Calculated properties

* silver aluminum sulfide in P3m1, #156, Zr_Ag defect, 1 of 9 replaced: r2SCAN+rVV10 calculated largest energy gap near the Fermi level 1.315 eV, calculated HOMO-LUMO gap 0.193 eV; vs expt.: AgAlS2 (I-42d): band gap = 3.19 eV (the energy of the direct band-edge exciton, at 300 K, by thermoreflectance spectroscopy, on a single crystal)
* PdRb2F2Cl2 in Pmm2, #25: DFT (r2SCAN) calculated largest energy gap near the Fermi level 2.043 eV, calculated HOMO-LUMO gap 1.828 eV
* La2Cd2PSbO2 in P4mm, F substituting for O, 1 in 8: DFT-PBEsol calculated largest energy gap near the Fermi level 0.597 eV, calculated HOMO-LUMO gap 0.000 eV
* SnSi3O8 in C2, #5: HSE06@PBE calculated largest energy gap near the Fermi level 5.479 eV, calculated HOMO-LUMO gap 5.479 eV
* ZnSn7O8 in Amm2, #38, Pb_Sn defect (site 2 of 5), 1 of 14 replaced: RS-DDH calculated largest energy gap near the Fermi level 1.381 eV, calculated HOMO-LUMO gap 1.381 eV
* Al3InP4 in Cm, #8, Mg_Al defect (site 3 of 3), 1 of 18 replaced: hybrid DFT (HSE06) calculated largest energy gap near the Fermi level 2.345 eV, calculated HOMO-LUMO gap 0.000 eV
* Zn7CdTe8 in P3m1, #156, In_Zn defect (site 5 of 7), 1 of 21 replaced: hybrid DFT (HSE06) calculated largest energy gap near the Fermi level 1.158 eV, calculated HOMO-LUMO gap 0.000 eV, largest local spin magnetic moment μ_spin 0.237 μ_B
* Mo2W3S10, V_S^{0} defect (site 4 of 5) in a sheet, 30-atom simulation cell: DFT-PBEsol calculated largest energy gap near the Fermi level 1.066 eV, calculated HOMO-LUMO gap 1.066 eV
* GaIn3Se2S2 in P3m1, #156, Zn_In defect (site 4 of 6), 1 of 18 replaced: HSE06+D3(BJ) calculated largest energy gap near the Fermi level 0.907 eV, calculated HOMO-LUMO gap 0.093 eV, net spin magnetization integrated over the cell 1 μ_B, largest local spin magnetic moment μ_spin 0.146 μ_B
* SnTa2O6 in C2/c, #15, Bi_Ta defect, 1 of 8 replaced: MGGAC calculated largest energy gap near the Fermi level 0.856 eV, calculated HOMO-LUMO gap 0.856 eV
* PbCaSr2Se4 in P2/m, #10: r2SCAN+SOC calculated largest energy gap near the Fermi level 2.230 eV, calculated HOMO-LUMO gap 2.230 eV
* SnHfSrRaO6 in F-43m, #216: hybrid DFT (HSE06) calculated largest energy gap near the Fermi level 5.561 eV, calculated HOMO-LUMO gap 5.561 eV
* NiNa4TeO6 in P-1, #2: hybrid DFT (HSE06) calculated largest energy gap near the Fermi level 3.821 eV, calculated HOMO-LUMO gap 3.821 eV, largest local spin magnetic moment μ_spin 1.734 μ_B
* Na2BiSbTe4 in P2/m: hybrid DFT (HSE06) calculated largest energy gap near the Fermi level 1.327 eV, calculated HOMO-LUMO gap 1.327 eV
* In2Ga3Al3As8 in R3m, C substituting for As (site 5 of 8), 4.17% C: hybrid DFT (HSE06) (remark: doubtful) calculated largest energy gap near the Fermi level 1.173 eV
* Cd8S5Te3 in Cm, neutral Te vacancy (site 3 of 3), 32-atom cell: Hartree-Fock calculated largest energy gap near the Fermi level 6.580 eV, calculated HOMO-LUMO gap 6.580 eV